First-principles data

[r2SCAN+rVV10] cubic Sn₃In [Pm3̄m, No. 221] (remark: doubtful): density of states within about 0.2 eV of the Fermi energy = 0.661 states/eV per atom, ⟨v_F⟩ = 7.669 10⁵ m/s
[PBEsol] orthorhombic Ni₅Al₃ [Cmmm, No. 65], under biaxial strain of -3% in the (001) plane, other dimensions fixed (remark: doubtful: the k-mesh, or the interpolation on it, may be too coarse): density of states within about 0.2 eV of the Fermi energy = 0.460 states/eV per atom
[PBEsol] tetragonal Li₂FeTe₂ [P4̄m2, No. 115], (001) biaxial strain, ε = -0.5% (remark: not the ground state): density of states within about 0.2 eV of the Fermi energy = 0.895 states/eV per atom, spin polarisation of the electronic states near the Fermi level = -83.27 %, maximum site-projected spin moment = 3.210 μB, E_strained − E_unstrained = 0.189 meV/atom, avg. in-plane stress (+ = tension) = -0.204 GPa
[rev-vdW-DF2] orthorhombic SnC [Pmma, No. 51]: density of states within about 0.2 eV of the Fermi energy = 0.388 states/eV per atom
[r2SCAN] orthorhombic ZrTiTa₂Si₂ [Amm2, No. 38]: density of states within about 0.2 eV of the Fermi energy = 0.761 states/eV per atom
[LDA+SOC] TaMoSeTe₃, nanosheet, +2% in-plane uniaxial strain perpendicular to the shortest lattice vector, other dimensions fixed: density of states within about 0.2 eV of the Fermi energy = 0.718 states/eV per atom
[PBEsol] rhombohedral Ca₃In₃CdPb [R3̄m, No. 166], using the Ca₃La₃CdPb cell parameters: density of states within about 0.2 eV of the Fermi energy = 0.649 states/eV per atom
[WC] cubic MnZn [Pm3̄m, No. 221]: density of states within about 0.2 eV of the Fermi energy = 0.505 states/eV per atom, ⟨v_F⟩ = 3.089 10⁵ m/s, spin polarisation of the electronic states near the Fermi level = -55.26 %, maximum site-projected spin moment = 2.769 μB; vs expt.: Mn0.50Zn0.50 (alloy, β1, CsCl type, Pm-3m): ordered moment 3.4 μB (for Mn, canted, total Mn moment, neutron diffraction)
[PBEsol] orthorhombic Ti₂CuAl [Cmmm, No. 65], +3.6% uniaxial strain parallel to [100]: density of states within about 0.2 eV of the Fermi energy = 1.101 states/eV per atom, ⟨v_F⟩ = 2.802 10⁵ m/s, E_strained − E_unstrained = 4.090 meV/atom, σ_uniaxial (tensile > 0) = 2.564 GPa
[LDA] Ti2Ru4RhAl3 [P4mm]: density of states within about 0.2 eV of the Fermi energy = 0.475 states/eV per atom
[PBE] Mg3Sb2P4 [P-43m]: density of states within about 0.2 eV of the Fermi energy = 0.210 states/eV per atom
[PBEsol] tetragonal Pt₂Bi [P4/nmm, No. 129]: density of states within about 0.2 eV of the Fermi energy = 0.511 states/eV per atom
[PBEsol] cubic Fe₇Ni [Im3̄m, No. 229], (111) biaxial strain, ε = +1.6%: density of states within about 0.2 eV of the Fermi energy = 0.778 states/eV per atom, spin polarisation of the electronic states near the Fermi level = -38.17 %, maximum site-projected spin moment = 2.684 μB
[r2SCAN] tetragonal SrZn₂Ge₂ [I4/mmm, No. 139]: density of states within about 0.2 eV of the Fermi energy = 0.177 states/eV per atom
[MS2] L10 AuCu [P4/mmm, No. 123]: density of states within about 0.2 eV of the Fermi energy = 0.282 states/eV per atom, ⟨v_F⟩ = 9.568 10⁵ m/s
[LDA] AuSb4 [C2/c]: density of states within about 0.2 eV of the Fermi energy = 0.450 states/eV per atom
[PBEsol] orthorhombic WNbO₄ [Cmmm, No. 65]: density of states within about 0.2 eV of the Fermi energy = 0.499 states/eV per atom
[PBE] SiPt [I-4m2]: density of states within about 0.2 eV of the Fermi energy = 0.500 states/eV per atom, ⟨v_F⟩ = 7.250 10⁵ m/s
[r2SCAN] cubic Sb [Im3̄m, No. 229]: density of states within about 0.2 eV of the Fermi energy = 0.590 states/eV per atom
[PW91] rhombohedral In₂CTe [R3m, No. 160], (0001) biaxial strain, ε = +1.5%: density of states within about 0.2 eV of the Fermi energy = 0.016 states/eV per atom
[rev-vdW-DF2] 1T-PtSe₂ [P3̄m1, No. 164]: density of states within about 0.2 eV of the Fermi energy = 0.213 states/eV per atom, ⟨v_F⟩ = 3.938 10⁵ m/s
[PBEsol] orthorhombic HfWSi₄ [F222, No. 22]: density of states within about 0.2 eV of the Fermi energy = 0.297 states/eV per atom
[PW91] hexagonal close-packed Ni: density of states within about 0.2 eV of the Fermi energy = 2.042 states/eV per atom, ⟨v_F⟩ = 2.105 10⁵ m/s, spin polarisation of the electronic states near the Fermi level = -83.40 %, maximum site-projected spin moment = 0.667 μB; vs expt.: Ni (Fm-3m): ordered moment 0.6 μB (for Ni, reduced to saturation at 0 K)
[r2SCAN] HgGaSSe, nanosheet, +1% equibiaxial in-plane strain: density of states within about 0.2 eV of the Fermi energy = 0.386 states/eV per atom
[PW91] orthorhombic W₃GeSi₅ [Fmm2, No. 42] (remark: doubtful: the average over energy may be far from the value at the Fermi level itself, and can even change the other way): density of states within about 0.2 eV of the Fermi energy = 0.095 states/eV per atom
[PBEsol] rhombohedral CoNi₃Si₄ [R3, No. 146], ε = +2% along [0001], all other strain components zero: density of states within about 0.2 eV of the Fermi energy = 0.299 states/eV per atom, E_strained − E_unstrained = 4.402 meV/atom, σ_uniaxial (tensile > 0) = 6.213 GPa
[LDA] NbMoS₃Se, nanosheet, -1% equibiaxial in-plane strain: density of states within about 0.2 eV of the Fermi energy = 0.622 states/eV per atom
[r2SCAN] Si2CGe [Pm], +2.4% uniaxial strain along [001]: density of states within about 0.2 eV of the Fermi energy = 0.094 states/eV per atom
[PBEsol] tetragonal SnCuPF [P4/mmm, No. 123]: density of states within about 0.2 eV of the Fermi energy = 0.134 states/eV per atom, Voigt–Reuss–Hill shear modulus = 37.81 GPa, Young's modulus (Voigt–Reuss–Hill average) = 98.10 GPa, single-crystal elastic constant C11 = 107.0 GPa, single-crystal elastic constant C12 = 50.00 GPa, single-crystal elastic constant C13 = 38.47 GPa
[PBEsol] rhombohedral TiCuW₂ [R3m, No. 160], using the TiCuAl₂ cell parameters: density of states within about 0.2 eV of the Fermi energy = 1.148 states/eV per atom, Drude plasma energy ħω_p averaged over directions = 4.072 eV, Drude ħω_p (ab-plane component) = 4.635 eV, bare c-axis plasma frequency ω_p,c = 2.604 eV, mean ρ_0 × λ over crystal directions = 9.807 10⁻¹⁶ Ω m², ab-plane ρ × λ = 7.753 10⁻¹⁶ Ω m²
[WC] tetragonal SmSbTe [P4/nmm, No. 129], using the LaSbTe cell parameters (remark: doubtful): density of states within about 0.2 eV of the Fermi energy = 2.784 states/eV per atom
[r2SCAN] hexagonal PdIrSi [P6̄2m, No. 189]: density of states within about 0.2 eV of the Fermi energy = 0.579 states/eV per atom